We ran PBEsol on PdSb (P6₃/mmc) (starting prototype: wurtzite) and found that its formation energy is -0.14 eV per atom.

When Cd₅S₆Zn (R3) is calculated with PBE, the theoretical band gap is 1.30 eV.

When Hg₄SeTe₃ (P4̄3m) (-2.4% strain applied along the [111] axis) is calculated with Stillinger-Weber (force field) (remark: without LO-TO splitting), the highest zone-center phonon frequency is 200 cm⁻¹.

When CoGePtSi (Pm) is calculated with MACE-MPA-0 (machine-learned potential), the bulk modulus is 172 GPa.

When SrCoMn2O6 (C2/m) is calculated with PBE+U, the theoretical gap between filled and empty bands at the mesh's k-points, which can be wider than the band gap (0 if under 0.1 eV) is 0.00 eV.

We ran r2SCAN on defect chalcopyrite In₂Se₄Zn (biaxially strained by +1.5% in the (001) plane) and found that its volume is 27.8 Å³ per atom. In the lab, unstrained In2Se4Zn (I-4) shows a volume of 26.60 Å³/atom (diffraction).

We ran PBE+D3 on Al₃AsSb₂ (P3m1) (biaxially strained by -1% in the (101̄0) plane) and found that its mean electron effective mass is 0.11 electron masses.

When Au2GeO2 (C2/c) is calculated with PBEsol, the density is 10.61 g/cm³, the mean distance to the nearest neighbour is 2.011 Å, the lattice constant a is 8.020 Å, the lattice constant b is 8.954 Å, the lattice constant c is 5.614 Å and the β of the conventional cell is 129.3 °.

We ran PET-OMAD-S (machine-learned potential) on SSe₂TeZn₄ (Amm2) and found that its volume is 22.9 Å³ per atom.

When Ba₂N (R3̄m) is calculated with rSCAN (remark: doubtful: it includes the strain energy of another functional's geometry), the formation energy is -0.61 eV per atom.

When Co₃PtS₂Sn (R3̄m) is calculated with MACE-MPA-0 (machine-learned potential), the formation energy is -0.12 eV per atom.

When MgZnO2 (R-3m) (-2% uniaxial strain along [0001]) is calculated with revPBE, the theoretical smallest direct gap is 3.168 eV. In experiments on MgZnO2 (alloy, P63mc), the band gap is 4.5 eV (film).

We ran PBEsol on FeNbO₆Sn₂ (P4/mmm) (at p = 3 GPa) and found that its change in volume is -1.808 %.

When As₂FePdSe₂ (P2₁) (at p = 5 GPa) is calculated with PBEsol (remark: doubtful), the mean electron effective mass is 1.02 electron masses.

We ran PBE+U on Ruddlesden-Popper Al₂Gd₂O₇Sr and found that its lattice constant a is 3.743 Å and its lattice constant c is 19.91 Å. Measurements on it find a = 3.707, c = 19.8 Å (Sr3Ti2O7 type, powder).

When AlGaO₆Sc₂ (R3) (biaxially strained by +1.2% in the (0001) plane) is calculated with PBEsol, the strain normal to the (0001) plane is -1.015 %.